Task: estimate the mBEEF result for BaAl2H2 (space group P-3m1, No. 164).
Answer: theoretical bandgap 0.00 eV

Task: estimate the rVV10 result for AsS2 (space group C2/m, No. 12).
Answer: theoretical bandgap 0.83 eV

Task: estimate the HSE result for ZrAuZn4 (space group P6/mmm, No. 191).
Answer: theoretical bandgap 0.00 eV

Q: What does PBEsol+D3 give for Rb3KSe2 (space group P-4m2) (on the lattice of Rb3KS2)?
A: The theoretical bandgap is 2.12 eV.

Task: estimate the HSE result for w-BAs (+1% biaxial strain in the (10-10) plane, other dimensions held).
Answer: theoretical bandgap 1.71 eV
In experiments on unstrained BAs (zincblende, F-43m), the band gap is 1.82 eV.

Q: What does WC give for Nb (space group Fddd) (+1.5% biaxial strain in the (010) plane)?
A: The theoretical bandgap is 0.00 eV.
Experimentally, unstrained Nb (phase not stated) has a band gap of 0 eV (a metal, no gap).

Task: estimate the HSE result for CaScS2 (space group P4/mmm, No. 123) (on the lattice of CaYS2).
Answer: theoretical bandgap 0.00 eV

Task: estimate the GGA-PBEsol result for In4P2AsSb (space group P3m1) (at 1 GPa).
Answer: theoretical bandgap 0.00 eV

Q: What does AM05 give for Ca3NbSn2O9 (space group P-3m1) (remark: doubtful: a missing or small moment may come from starting with too little spin, or none)?
A: The theoretical bandgap is 0.00 eV.

Task: estimate the HSE result for scheelite-type CaMoO4 (space group I41/a) (+3% biaxial strain in the (110) plane, other dimensions held).
Answer: theoretical bandgap 4.86 eV
In experiments on unstrained CaMoO4 (I41/a), the band gap is 4.76 eV (single crystal, optical absorption edge).

Task: estimate the sX-LDA result for Na3TaSSe3 (space group R3m, No. 160).
Answer: theoretical bandgap 3.23 eV

Q: What does HSE give for Na2CaHfTe4 (space group P2/m, No. 10) (-2.4% biaxial strain in the (001) plane)?
A: The theoretical bandgap is 0.66 eV.